Q: What does GGA-PBE give for InGa2N3 in Cm ((100) biaxial strain, ε = -1%)?
A: The lattice constant a is 5.795 Å, the lattice constant b is 9.915 Å, the lattice constant c is 5.724 Å, the density is 6.332 g/cm³, the mean distance to the nearest neighbour is 1.987 Å and the shortest distance from Ga to its first shell of neighbours is 1.930 Å.

Task: estimate the GGA-PBE result for rock-salt TiC in Fm-3m.
Answer: lattice constant a 4.333 Å, density 4.888 g/cm³, mean distance to the nearest neighbour 2.167 Å and shortest distance from Ti to another atom 2.167 Å
When TiC (Fm-3m) is measured, a = 4.327 Å (NaCl type, bulk) and the density is 4.938 g/cm³ (cubic).

Q: What does GGA-PBE give for ordered Sn0.75Si0.25O2 in P2/m?
A: The lattice constant a is 4.654 Å, the lattice constant b is 3.124 Å, the lattice constant c is 9.407 Å, the density is 6.221 g/cm³, the mean distance to the nearest neighbour is 1.957 Å and the β of the conventional cell is 91.14 °.

Task: estimate the r²SCAN result for Pt3PdGeSi3 in Pm (+3% biaxial strain in the (100) plane).
Answer: lattice constant a 5.506 Å, lattice constant b 3.708 Å, lattice constant c 6.225 Å, density 11.09 g/cm³, mean distance to the nearest neighbour 2.439 Å and shortest distance from Si to its first shell of neighbours 2.399 Å

Task: estimate the GGA-PBEsol result for ordered W0.5Mo0.5N in Pmm2 (-1.2% axial strain in the [001] direction).
Answer: lattice constant a 2.852 Å, lattice constant b 2.862 Å, lattice constant c 4.880 Å, density 12.83 g/cm³, mean distance to the nearest neighbour 2.158 Å and shortest distance from W to its first shell of neighbours 2.141 Å

Q: What does GGA-PBE give for lead titanate (PbTiO3) in I4/mcm (under 8 GPa pressure)?
A: The lattice constant a is 5.524 Å, the lattice constant c is 7.849 Å, the density is 8.403 g/cm³, the mean distance to the nearest neighbour is 2.101 Å, the shortest distance from O to its first shell of neighbours is 1.959 Å and the longest distance from O to its first shell of neighbours is 1.962 Å.
As measured, PbTiO3 (P4mm) at ambient pressure has a density of 7.9 g/cm³ (single crystal).

Task: estimate the GGA-PBEsol result for FeNiB2 in I-4m2.
Answer: lattice constant a 2.926 Å, lattice constant c 14.55 Å, density 7.256 g/cm³ and mean distance to the nearest neighbour 1.939 Å

Task: estimate the GGA-PBEsol result for pyrophanite (manganese titanate) in R-3 (-1% axial strain in the [0001] direction).
Answer: lattice constant a 5.102 Å, lattice constant c 14.00 Å, density 4.762 g/cm³, mean distance to the nearest neighbour 1.925 Å, shortest distance from Mn to its first shell of neighbours 2.061 Å and longest distance from Mn to its first shell of neighbours 2.208 Å
Experiment gives unstrained MnTiO3 (R-3) a density of 4.54 g/cm³ (298 K). Experiment gives unstrained MnTiO3 (ilmenite, R-3) a = 5.136, c = 14.279 Å (ceramic, 300 K, hexagonal setting, powder XRD).

Q: What does GGA-PBEsol give for spinel MnIn2O4?
A: The lattice constant a is 8.991 Å, the density is 6.371 g/cm³ and the mean distance to the nearest neighbour is 2.096 Å.
As measured, it has a = 9.007 Å (powder).

Task: estimate the GGA-PBEsol result for CoPdNi2Ge4 in Pm (+0.75% axial strain in the [100] direction).
Answer: lattice constant a 5.511 Å, lattice constant b 3.344 Å, lattice constant c 5.928 Å, density 8.712 g/cm³, mean distance to the nearest neighbour 2.349 Å and shortest distance from Pd to its first shell of neighbours 2.410 Å

Task: estimate the GGA-PBE result for a freestanding sheet of MoSeTe.
Answer: lattice constant a 3.433 Å, lattice constant b 5.929 Å, mean distance to the nearest neighbour 2.603 Å and height between the outermost atoms 3.655 Å

Task: estimate the r²SCAN result for Cd3Be3S5Se in P3m1 (+1% uniaxial strain along [0001]).
Answer: lattice constant a 3.793 Å, lattice constant c 19.46 Å, density 4.134 g/cm³, mean distance to the nearest neighbour 2.250 Å, shortest distance from Be to its first shell of neighbours 2.065 Å and longest distance from Be to its first shell of neighbours 2.310 Å

Q: What does GGA-PBEsol give for GeSi2O6 in C222 ((001) biaxial strain, ε = +3%)?
A: The lattice constant a is 5.297 Å, the lattice constant b is 9.320 Å, the lattice constant c is 5.449 Å, the density is 2.775 g/cm³, the mean distance to the nearest neighbour is 1.638 Å and the shortest distance from O to its first shell of neighbours is 1.624 Å.

Q: What does PBE+U give for Mn2Se3O9 in P63/m?
A: The lattice constant a is 8.252 Å and the lattice constant c is 7.668 Å.

Q: What does GGA-PBE give for TiTaSiGe in Cm?
A: The lattice constant a is 8.943 Å, the lattice constant b is 3.555 Å, the lattice constant c is 4.711 Å, the density is 8.526 g/cm³, the mean distance to the nearest neighbour is 2.593 Å and the β of the conventional cell is 121.0 °.

Q: What does GGA-PBE give for V3Zn3B in Fd-3m?
A: The lattice constant a is 11.33 Å.